compound & space group & functional & remark & result & observed \\
\hline
monoclinic Ga$_{6}$N$_{5}$P & Cm, no. 8 & GFN1-xTB (tight binding) & - & Voigt–Reuss–Hill shear modulus 45.38 GPa; Hill-averaged Young's modulus 115.8 GPa; Hill-averaged Poisson ratio 0.276; Vickers hardness predicted by an empirical model 6.852 GPa & - \\
rhombohedral AgBiPI & R3m, no. 160 & PBEsol & - & Voigt–Reuss–Hill shear modulus 12.37 GPa; Hill-averaged Young's modulus 34.51 GPa; second-order elastic constant C$_{11}$ 82.40 GPa; second-order elastic constant C$_{12}$ 42.13 GPa; second-order elastic constant C$_{13}$ 45.21 GPa; second-order elastic constant C$_{33}$ 63.80 GPa & - \\
cubic ordered Rb$_{0.75}$Na$_{0.25}$F & Pm$\bar{3}$m, no. 221 & PBEsol & - & Voigt–Reuss–Hill shear modulus 16.10 GPa; Hill-averaged Young's modulus 41.34 GPa; ω$_{max}$(Γ) of the simulation cell 214.3 1/cm; Hill-averaged Poisson ratio 0.284; longitudinal sound speed in the polycrystalline material 3.840 km/s; polycrystalline transverse sound velocity 2.110 km/s & - \\
trigonal WMoC & P3m1, no. 156 & PET-MAD-S 1.6 (machine-learned potential) & - & Voigt–Reuss–Hill shear modulus 124.9 GPa; Hill-averaged Young's modulus 327.5 GPa; second-order elastic constant C$_{11}$ 461.9 GPa; second-order elastic constant C$_{12}$ 191.4 GPa; second-order elastic constant C$_{13}$ 205.1 GPa; second-order elastic constant C$_{33}$ 474.9 GPa & - \\
monoclinic Cd$_{2}$HgZn$_{2}$Te$_{5}$ & Cm, no. 8 & Stillinger-Weber (force field) & - & Voigt–Reuss–Hill shear modulus 19.41 GPa; Hill-averaged Young's modulus 51.26 GPa; ω$_{max}$(Γ) of the simulation cell 267.3 1/cm; mixing energy relative to Cd$_{3}$Zn$_{2}$Te$_{5}$ and Hg$_{3}$Zn$_{2}$Te$_{5}$ in the Imm2 structure 0.022 meV/atom; Hill-averaged Poisson ratio 0.320; longitudinal sound speed in the polycrystalline material 3.418 km/s & - \\
trigonal Zn$_{2}$CdMn$_{3}$Te$_{6}$ & P312, no. 149 & SevenNet-l3i5 (machine-learned potential) & not the ground state & Voigt–Reuss–Hill shear modulus 10.12 GPa; Hill-averaged Young's modulus 28.26 GPa; second-order elastic constant C$_{11}$ 64.84 GPa; second-order elastic constant C$_{12}$ 42.32 GPa; second-order elastic constant C$_{13}$ 34.62 GPa; second-order elastic constant C$_{33}$ 60.60 GPa & - \\
tetragonal B$_{2}$PN & P$\bar{4}$m2, no. 115 & PBEsol & - & Voigt–Reuss–Hill shear modulus 215.1 GPa; Hill-averaged Young's modulus 492.9 GPa; mixing energy relative to BN and BP in the F$\bar{4}$3m structure 530.8 meV/atom & - \\
Sc4Zr2TiO12 & R-3 & SevenNet-0+D3(BJ) (machine-learned potential) & - & Voigt–Reuss–Hill shear modulus 83.15 GPa; Hill-averaged Young's modulus 215.7 GPa; second-order elastic constant C$_{11}$ 336.2 GPa; second-order elastic constant C$_{12}$ 164.8 GPa; second-order elastic constant C$_{13}$ 131.3 GPa; second-order elastic constant C$_{33}$ 177.5 GPa & - \\
rhombohedral BaSrNF & R3m, no. 160 & PBEsol & - & Voigt–Reuss–Hill shear modulus 23.60 GPa; Hill-averaged Young's modulus 61.99 GPa; second-order elastic constant C$_{11}$ 109.3 GPa; second-order elastic constant C$_{12}$ 36.88 GPa; second-order elastic constant C$_{13}$ 34.15 GPa & - \\
orthorhombic ordered TaAs$_{0.5}$P$_{0.5}$ & Imm2, no. 44 & PET-OMAD-S (machine-learned potential) & - & Voigt–Reuss–Hill shear modulus 99.68 GPa; Hill-averaged Young's modulus 254.8 GPa & - \\
hexagonal Ta$_{6}$In$_{5}$ & P6$_{3}$/mmc, no. 194 & SevenNet-0 (machine-learned potential) & - & Voigt–Reuss–Hill shear modulus 30.05 GPa; Hill-averaged Young's modulus 83.37 GPa; second-order elastic constant C$_{11}$ 165.6 GPa; second-order elastic constant C$_{12}$ 100.7 GPa; second-order elastic constant C$_{13}$ 94.22 GPa; second-order elastic constant C$_{33}$ 204.4 GPa & - \\
tetragonal CuMgZnGaS$_{4}$ & I$\bar{4}$, no. 82 & SevenNet-0 (machine-learned potential) & - & Voigt–Reuss–Hill shear modulus 26.46 GPa; Hill-averaged Young's modulus 69.97 GPa; ω$_{max}$(Γ) of the simulation cell 323.7 1/cm; mixing energy relative to CuZn$_{2}$GaS$_{4}$ and CuMg$_{2}$GaS$_{4}$ in the I$\bar{4}$2m structure 1.055 meV/atom & - \\
cubic ordered Zn$_{0.25}$Cd$_{0.75}$S & P$\bar{4}$3m, no. 215 & Stillinger-Weber (force field) & - & Voigt–Reuss–Hill shear modulus 38.57 GPa; Hill-averaged Young's modulus 96.50 GPa; mixing energy relative to ZnS and CdS in the F$\bar{4}$3m structure 16.88 meV/atom; Hill-averaged Poisson ratio 0.251; longitudinal sound speed in the polycrystalline material 4.979 km/s; polycrystalline transverse sound velocity 2.870 km/s & - \\
rhombohedral InAlS$_{3}$ & R3c, no. 161 & SevenNet-0 (machine-learned potential) & - & Voigt–Reuss–Hill shear modulus 30.38 GPa; Hill-averaged Young's modulus 80.43 GPa; second-order elastic constant C$_{11}$ 128.5 GPa; second-order elastic constant C$_{12}$ 68.74 GPa; second-order elastic constant C$_{13}$ 46.32 GPa; second-order elastic constant C$_{33}$ 111.0 GPa & - \\
orthorhombic In$_{3}$GaSb$_{2}$P$_{2}$ & Amm2, no. 38 & PBEsol & - & Voigt–Reuss–Hill shear modulus 26.49 GPa; Hill-averaged Young's modulus 68.36 GPa; ω$_{max}$(Γ) of the simulation cell 300.7 1/cm; mixing energy relative to In$_{3}$GaSb$_{4}$ and In$_{3}$GaP$_{4}$ in the Amm2 structure 54.59 meV/atom; Hill-averaged Poisson ratio 0.291; Vickers hardness predicted by an empirical model 3.999 GPa & - \\
rhombohedral potassium bismuthate (KBiO$_{3}$) & R$\bar{3}$, no. 148 & PBE & - & Voigt–Reuss–Hill shear modulus 22.98 GPa; Hill-averaged Young's modulus 60.04 GPa; second-order elastic constant C$_{11}$ 118.2 GPa; second-order elastic constant C$_{12}$ 60.26 GPa; second-order elastic constant C$_{13}$ 21.12 GPa; second-order elastic constant C$_{33}$ 63.69 GPa & - \\
tetragonal ordered Mg$_{0.8}$Zn$_{0.2}$O & I4/mmm, no. 139 & MACE-MPA-0+D3(BJ) (machine-learned potential) & - & Voigt–Reuss–Hill shear modulus 109.8 GPa; Hill-averaged Young's modulus 269.0 GPa; second-order elastic constant C$_{11}$ 319.2 GPa; second-order elastic constant C$_{12}$ 69.55 GPa; second-order elastic constant C$_{13}$ 101.3 GPa; second-order elastic constant C$_{33}$ 282.4 GPa & - \\
ZrSnGeSiO8 & Imm2 & MACE-MPA-0 (machine-learned potential) & - & Voigt–Reuss–Hill shear modulus 89.72 GPa; Hill-averaged Young's modulus 232.1 GPa; ω$_{max}$(Γ) of the simulation cell 817.2 1/cm & - \\
SnPb3S4 & Pm-3m & r2SCAN & - & Voigt–Reuss–Hill shear modulus 31.65 GPa; Hill-averaged Young's modulus 80.27 GPa; Hill-averaged Poisson ratio 0.268; longitudinal sound speed in the polycrystalline material 3.812 km/s; polycrystalline transverse sound velocity 2.145 km/s; Θ$_{D}$ (elastic) 239.2 K & - \\
monoclinic Y$_{3}$LuO$_{6}$ & Cm, no. 8 & MACE-MPA-0 (machine-learned potential) & - & Voigt–Reuss–Hill shear modulus 42.51 GPa; Hill-averaged Young's modulus 116.4 GPa; ω$_{max}$(Γ) of the simulation cell 575.9 1/cm; mixing energy relative to Y$_{2}$O$_{3}$ and Lu$_{2}$O$_{3}$ in the P$\bar{3}$m1 structure 4.811 meV/atom; Hill-averaged Poisson ratio 0.369; longitudinal sound speed in the polycrystalline material 5.582 km/s & - \\
orthorhombic Ti$_{2}$HfCN$_{2}$ & Imm2, no. 44 & PET-OMat-S (machine-learned potential) & - & Voigt–Reuss–Hill shear modulus 162.5 GPa; Hill-averaged Young's modulus 401.1 GPa; Hill-averaged Poisson ratio 0.234; longitudinal sound speed in the polycrystalline material 7.559 km/s; polycrystalline transverse sound velocity 4.455 km/s; Θ$_{D}$ (elastic) 668.6 K & - \\
orthorhombic Ni$_{3}$Ag$_{3}$Al$_{2}$ & Pmm2, no. 25 & PET-OMat-S (machine-learned potential) & - & Voigt–Reuss–Hill shear modulus 35.17 GPa; Hill-averaged Young's modulus 96.85 GPa & - \\
orthorhombic CsKAg$_{2}$O$_{2}$ & Immm, no. 71 & MACE-MPA-0 (machine-learned potential) & - & Voigt–Reuss–Hill shear modulus 9.44 GPa; Hill-averaged Young's modulus 25.05 GPa; ω$_{max}$(Γ) of the simulation cell 474.9 1/cm; mixing energy relative to CsAgO and KAgO in the I4/mmm structure 16.72 meV/atom & - \\
B4SbAs3 & P-43m & AM05 & - & Voigt–Reuss–Hill shear modulus 113.8 GPa; Hill-averaged Young's modulus 263.4 GPa; mixing energy relative to BSb and BAs in the F$\bar{4}$3m structure 50.43 meV/atom; Hill-averaged Poisson ratio 0.158; Vickers hardness predicted by an empirical model 17.18 GPa; longitudinal sound speed in the polycrystalline material 7.121 km/s & - \\
monoclinic ordered Sn$_{0.2}$Si$_{0.3}$Ge$_{0.5}$ & C2, no. 5 & MACE-MPA-0 (machine-learned potential) & - & Voigt–Reuss–Hill shear modulus 28.79 GPa; Hill-averaged Young's modulus 74.69 GPa & - \\
Li3AgH4F8 & R-3m & PBEsol & - & Voigt–Reuss–Hill shear modulus 14.78 GPa; Hill-averaged Young's modulus 40.13 GPa; second-order elastic constant C$_{11}$ 62.71 GPa; second-order elastic constant C$_{12}$ 28.70 GPa; second-order elastic constant C$_{13}$ 32.30 GPa; second-order elastic constant C$_{33}$ 133.9 GPa & - \\
MgHgI4 & P21/m & PET-OMAD-S+D3(BJ) (machine-learned potential) & - & Voigt–Reuss–Hill shear modulus 6.94 GPa; Hill-averaged Young's modulus 18.47 GPa; Hill-averaged Poisson ratio 0.331 & - \\
orthorhombic BaScGeSi & Amm2, no. 38 & MACE-MPA-0 (machine-learned potential) & - & Voigt–Reuss–Hill shear modulus 20.49 GPa; Hill-averaged Young's modulus 52.13 GPa; Hill-averaged Poisson ratio 0.272; longitudinal sound speed in the polycrystalline material 3.893 km/s; polycrystalline transverse sound velocity 2.178 km/s; Θ$_{D}$ (elastic) 240.0 K & - \\
cubic carbon (C) & Fd$\bar{3}$m, no. 227 & GFN1-xTB (tight binding) & - & Voigt–Reuss–Hill shear modulus 508.3 GPa; Hill-averaged Young's modulus 1156 GPa; second-order elastic constant C$_{11}$ 1068 GPa; second-order elastic constant C$_{12}$ 261.2 GPa; second-order elastic constant C$_{44}$ 593.3 GPa; Hill-averaged Poisson ratio 0.137 & shear modulus = 535.7 GPa (diamond), Young's modulus = 1100 GPa (diamond), C11 = 1079 GPa (single crystal, 300 K), C12 = 125 GPa (diamond, 300 K), C44 = 575.8 GPa (diamond, single crystal, 298 K), Poisson's ratio = 0.07 (diamond, CVD) \\
orthorhombic Hf$_{2}$GeN$_{4}$ & Imma, no. 74 & PET-OMat-S+D3(BJ) (machine-learned potential) & - & Voigt–Reuss–Hill shear modulus 95.60 GPa; Hill-averaged Young's modulus 245.5 GPa; ω$_{max}$(Γ) of the simulation cell 848.0 1/cm; Hill-averaged Poisson ratio 0.284; longitudinal sound speed in the polycrystalline material 5.803 km/s; polycrystalline transverse sound velocity 3.188 km/s & - \\
trigonal AlIn$_{2}$Ga$_{3}$Sb$_{6}$ & P31m, no. 157 & MACE-MPA-0 (machine-learned potential) & - & Voigt–Reuss–Hill shear modulus 22.97 GPa; Hill-averaged Young's modulus 59.21 GPa; ω$_{max}$(Γ) of the simulation cell 295.4 1/cm; mixing energy relative to InGaSb$_{2}$ and AlGaSb$_{2}$ in the P3m1 structure -3.683 meV/atom; Hill-averaged Poisson ratio 0.289; Vickers hardness predicted by an empirical model 3.468 GPa & - \\
monoclinic SnGe$_{2}$CSi$_{8}$ & Cm, no. 8 & PET-OMat-S (machine-learned potential) & - & Voigt–Reuss–Hill shear modulus 51.38 GPa; Hill-averaged Young's modulus 127.6 GPa; ω$_{max}$(Γ) of the simulation cell 654.0 1/cm; Hill-averaged Poisson ratio 0.242; Vickers hardness predicted by an empirical model 7.758 GPa; longitudinal sound speed in the polycrystalline material 6.599 km/s & - \\